Ca3Bi3As2PS3 in Cm by TM (remark: doubtful: it includes the strain energy of another functional's geometry) -> ΔH_f -0.99 eV per atom
calcium cadmium copper oxide Ca2CdCuO4 in Cmmm by SevenNet-l3i5 (machine-learned potential) -> ΔH_f -1.74 eV per atom
Mn-Co-In compound MnCo2In3 in P4/mmm by LDA -> ΔH_f 0.15 eV per atom
Sc-Ta-In compound ScTa2In4 in I4/mmm by r2SCAN -> ΔH_f -0.09 eV per atom
sodium thallium indium bromide Na2TlInBr4 in Imma by HSE06 -> ΔH_f -1.29 eV per atom
Ta-Nb-W compound Ta4Nb3W in P4/mmm by PET-MAD-S 1.6 (machine-learned potential) -> ΔH_f -0.02 eV per atom
lead gallium tantalum oxide Pb4GaTaO8 in Cmmm by LDA (remark: doubtful: it includes the strain energy of another functional's geometry) -> ΔH_f -1.87 eV per atom
Nb-Cu-Ni-Al compound Nb8CuNi3Al12 in R-3m by r2SCAN -> ΔH_f -0.55 eV per atom
InGa3P2Sb2 in Cmm2 by MACE-MPA-0 (machine-learned potential) -> ΔH_f -0.21 eV per atom
magnesium molybdenum nitride MgMoN2 in P-6m2 by LDA (remark: doubtful: it includes the strain energy of another functional's geometry) -> ΔH_f -1.02 eV per atom
zinc lanthanum bismuth oxide Zn2LaBiO6 in R-3 by r2SCAN -> ΔH_f -1.94 eV per atom
barium platinum phosphide BaPt2P in I41/amd by PET-OMat-S (machine-learned potential) -> ΔH_f -0.92 eV per atom
CoAlSn in I4mm by HSE06 (remark: doubtful: it includes the strain energy of another functional's geometry) -> ΔH_f 0.21 eV per atom
Ga5Al3N4Sb4 in R3m by PBEsol -> ΔH_f -0.26 eV per atom
BaAg2TiSSe3 in Cm by r2SCAN-L -> ΔH_f -1.11 eV per atom
Co-Pb compound Co2Pb3 in P-3m1 by PET-OMat-S (machine-learned potential) -> ΔH_f 0.42 eV per atom
cesium platinum antimonide Cs2PtSb2 in Cmcm by revTPSS -> ΔH_f -0.48 eV per atom
hafnium lead oxide Hf3PbO in Cmcm by PBEsol -> ΔH_f -1.04 eV per atom
lead magnesium selenide PbMgSe2 in P4/mmm by MACE-MPA-0 (machine-learned potential) -> ΔH_f -0.52 eV per atom
Hf2TaSe3Te3 in P3m1 by HSE06 (remark: doubtful: it includes the strain energy of another functional's geometry) -> ΔH_f -1.02 eV per atom
Mg2Cd5O7 in Imm2 by PBEsol -> ΔH_f -1.49 eV per atom
tantalum disulfide in P42/mnm by PBEsol -> ΔH_f -0.96 eV per atom; vs measured: TaS2 (P63/mmc): formation enthalpy = -354 kJ/mol (powder, Kubaschewski's thermochemical tables)
Be2Zn2STe3 in R3m by PET-OMat-S (machine-learned potential) -> ΔH_f -0.50 eV per atom
Fe-Pd-Al compound FePd2Al3 in P4/mmm by MACE-MPA-0 (machine-learned potential) -> ΔH_f -0.71 eV per atom